According to DFT (PBEsol), fcc nickel has a net magnetic moment μ of 0.64 μB/atom. Experimentally, it has a saturation moment per atom of 0.604 μB (fcc). According to vdW-DF-cx, FeCo2 in Cmcm has a net magnetic moment μ of 1.73 μB/atom. According to DFT (PBE), TiGa3O6 in R3 has a net magnetic moment μ of 0.09 μB/atom. At the DFT (r2SCAN) level, a (100) thin film of RhCo (thickness ≈ 8 Å, indexed as {0001} in the underlying hexagonal cell, Al substituted for the outermost Co) shows a net magnetic moment μ of 0.69 μB/atom. According to DFT (PBE), hexagonal dicobalt phosphide has a net magnetic moment μ of 0.36 μB/atom. At the DFT (PBEsol) level, NaMnFeAs2 in Cmme shows a net magnetic moment μ of 0.60 μB/atom. At the DFT (LDA) level, the (1 1 0) MnPtSb surface in F-43m (4.4 Å thick layer) shows a net magnetic moment μ of 1.35 μB/atom. At the SCAN level, CsTiBr3 in P63/mmc shows a net magnetic moment μ of 0.40 μB/atom. At the vdW-DF-C09 level, FeNi in P-6m2 shows a net magnetic moment μ of 1.59 μB/atom. In the lab, Fe0.5Ni0.5 (alloy, Fm-3m) shows a saturation moment per atom of 1.69 μB (experimental value quoted from Swartzendruber et al.). According to DFT (PBE), bcc elemental iron in Im-3m has a net magnetic moment μ of 2.19 μB/atom. In the lab, it shows a saturation moment per atom of 2.22 μB (bulk). At the DFT (PBE) level, dhcp cobalt metal in P63/mmc shows a net magnetic moment μ of 1.63 μB/atom. In experiments on Co (hexagonal), the saturation moment per atom is 1.715 μB (saturation moment at 0 K). According to DFT (PBEsol), the (1 1 0) CoPtNi surface in I4mm (5.6 Å thick layer) has a net magnetic moment μ of 1.02 μB/atom. According to DFT (PBEsol), the (0 0 1) surface of iron diantimonide (FeSb2) in Pnnm (8.3 Å thick layer) has a net magnetic moment μ of 0.53 μB/atom. At the DFT (PBEsol) level, the (1 1 0) L21 Ru2FeSn surface (8.7 Å thick layer) shows a net magnetic moment μ of 0.90 μB/atom. At the DFT (PBEsol) level, FePd5 in Cm shows a net magnetic moment μ of 0.80 μB/atom. At the DFT (PBEsol) level, MnIn2O4 in Fd-3m (remark: not the ground state) shows a net magnetic moment μ of 0.71 μB/atom. According to DFT (LDA), the (11-20) RhCu surface in P-6m2 (4.0 Å thick layer) (remark: doubtful) has a net magnetic moment μ of 0.00 μB/atom. According to DFT (PBEsol), the (11-20) surface of manganese bismuthide (MnBi) in P63/mmc (4.1 Å thick layer) has a net magnetic moment μ of 1.53 μB/atom. At the DFT (PBE) level, BeCoNiGe in F-43m shows a net magnetic moment μ of 0.20 μB/atom. At the DFT (LDA) level, the (1 1 1) L12 FeNi3 surface in Pm-3m (4.0 Å thick layer) shows a net magnetic moment μ of 1.21 μB/atom. According to rVV10, the (0 0 1) orthorhombic manganese monophosphide surface in Pnma (11.7 Å thick layer) has a net magnetic moment μ of 0.84 μB/atom. According to DFT (PBEsol), the (1 1 0) full-Heusler MnRh2Sn surface (8.8 Å thick layer) has a net magnetic moment μ of 1.09 μB/atom. At the rSCAN level, Cu2MnSiS4 in Pmn21 shows a net magnetic moment μ of 0.62 μB/atom. According to WC, MoMn in Cmmm has a net magnetic moment μ of 0.69 μB/atom.